DFT results

crystal	space group	theory	volume [Å³ per atom]	expt.
TiO(OH)2	Ima2	r2SCAN+rVV10	8.6	-
Ag$_3$Mg	P6$_3$/mmc	DFT (r2SCAN)	17.5	Ag3Mg (Pm-3m): volume 17.34 Å³/atom (diffraction)